First-principles data

1. SiO2 (P-1), neutral O interstitial, 36-atom cell: DFT-PBEsol maximum displacement of a host atom from its unrelaxed position 0.651 Å
2. CuCrS2 (R3m), (11-20) surface, 5.2 Å film: DFT-PBEsol largest local spin magnetic moment μ_spin 2.728 μ_B
3. ordered Zr0.5Ti0.5S2 (P-3m1), Nb_{Zr} defect, on 1 of 4 sublattice sites: rVV10 energy of substitution 1.64 eV
4. NbVN2 (P3m1), (11-20) surface, 7.7 Å film: MACE-MPA-0 (machine-learned potential) specific surface energy 1.26 J/m^2
5. HfZr2Se6, As_{Se} defect in a sheet, on 1 of 24 sublattice sites: RPBE electron work function 5.42 eV
6. ordered Mg0.5Zn0.5Cl2 (Pc): DFT (LDA) atomic volume 23.0 Å³/atom
7. B2AlAsSb2 (P3m1), (11-20) slab, 7.6 Å slab: DFT (r2SCAN) ionization potential (IP) 5.05 eV
8. cubic perovskite rubidium calcium fluoride, v_{Rb}^{×} defect, 40 atoms/cell: DFT (r2SCAN) (remark: doubtful: the cell's symmetry or starting geometry may have kept it from a lower structure) largest local spin magnetic moment μ_spin 0.053 μ_B
9. HfZrP2Cl2 (Pm): DFT-PBE calculated energy band gap 1.77 eV
10. Lu (P63/mmc), (0001) surface, 10.9 Å film: DFT-PBE electron work function 3.37 eV; vs observed: Lu (P63/mmc): work function = 3.3 eV (experimental value quoted from Michaelson's 1977 compilation)
11. Hf3Nb2C5 (C2/m): DFT-PBEsol (remark: doubtful: it relaxed to a cell whose proportions differ from the given one's by over 8%) mean density of states in a window of roughly ±0.4 eV centred on E_F 0.279 states/eV per atom
12. ScGaAlN3 (P3m1), (11-20) surface, 6.1 Å film: DFT-PBEsol conduction band minimum below the vacuum level 3.61 eV